First-principles data

Calculations on hexagonal boron nitride in P-6m2 with vdW-DF yield a theoretical band-gap energy of 4.41 eV. In the lab, it shows an optical gap of 6.04 eV (deep-UV cryogenic micro-photoluminescence of the exciton). With PBE, we obtain for rhombohedral ordered Si<sub>1.5</sub>Ge<sub>1.5</sub>N<sub>4</sub> in R3 a density of 4.613 g/cm3, a mean distance to the closest neighbouring atom of 1.774 angstrom, a unit-cell parameter a of 9.440 angstrom, a c-axis lattice parameter of 5.796 angstrom and an average nearest-neighbor distance at the 4-coordinate Si site of 1.770 angstrom. Calculations on tetragonal zirconium germanate in P-42<sub>1</sub>m with PBE yield a hole eff. mass (directional harmonic avg.) of 2.024 m_e. With PBEsol, we obtain for tetragonal WRe<sub>2</sub>O<sub>9</sub> in P4/mmm a density of electronic states g(E) within roughly 0.4 eV on either side of the Fermi level of 0.157 states/eV per atom. Calculations on hexagonal zinc sulfide with PBE+D3(BJ) yield a theoretical band-gap energy of 2.16 eV. Experiment gives ZnS (P63mc) a band gap of 3.91 eV (2H, 2 K, gap at Gamma). Calculations on trigonal RuIr<sub>3</sub>Ni<sub>2</sub>Si<sub>3</sub> in P3m1 (-3% uniaxial strain parallel to [0001]) with PET-OMAD-S (machine-learned potential) yield an average volume per atom of 13.9 Å3/atom. With PBE, we obtain for trigonal Ti<sub>8</sub>V<sub>2</sub>CuSn<sub>6</sub> in P-31m an average volume per atom of 18.2 Å3/atom. With rSCAN, we obtain for cubic Mg<sub>3</sub>Sb in Pm-3m an average volume per atom of 22.4 Å3/atom. Calculations on rhombohedral Cu<sub>2</sub>Sc<sub>3</sub>GaO<sub>8</sub> in R-3m ((11-20) biaxial strain, ε = +3%) with PBE yield a total magnetic moment per atom of 0.14 μB per atom. Calculations on monoclinic ordered Si<sub>0.5</sub>Ge<sub>2.5</sub>N<sub>4</sub> in Pm ((001) biaxial strain, ε = +2.4%) with PBEsol yield a m<sub>e</sub>* of 0.26 m_e. With PBEsol, we obtain for WReO6 in Pmma (+3% uniaxial strain along [100]) an average volume per atom of 13.5 Å3/atom. With PET-OMat-S (machine-learned potential), we obtain for orthorhombic ordered Hf<sub>0.5</sub>Ti<sub>0.5</sub>O<sub>2</sub> in Pmmm an average volume per atom of 11.7 Å3/atom. With HSE06@PBE, we obtain for hexagonal B<sub>2</sub>NP in P-6m2 (at a pressure of 4.5 GPa) a theoretical band-gap energy of 0.64 eV. With HSE06@PBE, we obtain for zinc-blende gallium nitride in F-43m ((001) biaxial strain, ε = +0.75%) a theoretical minimum direct band gap of 2.647 eV. In the lab, unstrained GaN (zincblende, F-43m) shows a band gap of 3.3 eV (0 K, direct). With PBE, we obtain for rhombohedral AgBiO<sub>2</sub> in R-3m (under biaxial strain of +1.5% in the (0001) plane, other dimensions fixed) a mean distance to the closest neighbouring atom of 2.174 angstrom, a shortest Bi–X distance (X in the first shell) of 2.437 angstrom and a largest Bi–ligand distance in the first coordination shell of 2.437 angstrom. With LDA, we obtain for 1T-VTe2 in P-3m1 (remark: doubtful) an average volume per atom of 22.9 Å3/atom. In experiments on VTe2 (C2/m), the volume is 24.47 Å³/atom (diffraction).